Computed values

- Au₂SiP₂ [Cmcm, No. 63], 4.5 GPa: DFT (LDA) DOS within ~0.2 eV of EF 0.308 states/eV per atom
- LiInNCl [R3m, No. 160]: GW (G0W0 from PBE) computed bandgap 1.84 eV
- Gd₅B₈Si₂ [P4/mbm, No. 127]: PBE+U average volume per atom 14.6 Å^3/atom
- alpha-Si₃N₄ [P31c, No. 159]: HSEsol computed Eg^dir 6.020 eV [measured: optical gap 5.6 eV (powder, diffuse reflectance edge)]
- ordered Cd₀.₂₅Zn₀.₇₅Se₀.₅Te₀.₅ [P4̄m2, No. 115]: Stillinger-Weber (force field) (remark: without LO-TO splitting) ω_max(Γ) 318 cm⁻¹
- Ni₄Sb₃S₅ [R3, No. 146]: DFT-r2SCAN average volume per atom 16.8 Å^3/atom
- Ti2N2O [Cc], -3.6% biaxial strain in the (001) plane: PET-OMat-S (machine-learned potential) strain energy Es 41.04 meV atom⁻¹, mean in-plane stress σ∥ (positive = tensile) -17.97 GPa
- potassium indium tantalum chloride K₄InTaCl₁₂ [R3̄m, No. 166]: DFT-PBEsol unit cell dimension a 7.044 Å, c-axis length 35.19 Å, ρ_calc 2.891 g/cm3, mean NN distance 2.589 Å, shortest Ta–neighbor distance in the first coordination shell 2.356 Å, distance from Ta to its farthest first-shell neighbor 2.356 Å
- GaGeInO₄ [R3m, No. 160]: DFT-r2SCAN E_form -1.54 eV atom⁻¹
- scandium yttrium aluminum oxide ScYAl₂O₆ [P3̄m1, No. 164], 10 GPa: DFT (LDA) harmonic average of the effective mass of holes over crystal directions 1.081 mₑ
- gallium yttrium nitride GaYN₂ [P6̄m2, No. 187]: DFT-PBEsol elastic tensor component C44 92.27 GPa
- cadmium manganese telluride CdMnTe₂ [R3m, No. 160]: DFT-PBE (remark: not the ground state) average volume per atom 34.1 Å^3/atom
- Mn2HgSn [Pmmm], +4.5% biaxial strain in the (100) plane: DFT-PBEsol net magnetization 0.00 μ_B/atom
- ordered W₀.₅Mo₀.₅S₁.₅Te₀.₅ [P3m1, No. 156], +0.8% (0001) biaxial strain: MACE-MPA-0+D3(BJ) (machine-learned potential) strain energy Es 1.938 meV atom⁻¹, mean in-plane stress σ∥ (positive = tensile) 1.992 GPa
- gold scandium gallium sulfide Au₂ScGaS₄ [P3̄m1, No. 164]: DFT-PBE elastic tensor component C13 51.26 GPa, elastic tensor component C33 260.4 GPa, elastic tensor component C44 9.49 GPa, Voigt-Reuss-Hill Poisson ratio ν_VRH 0.356, polycrystalline longitudinal sound velocity 3.937 km/s, transverse wave speed cT in a polycrystalline solid 1.859 km/s
- Cu2SSe [P-6m2]: AM05 computed bandgap 0.00 eV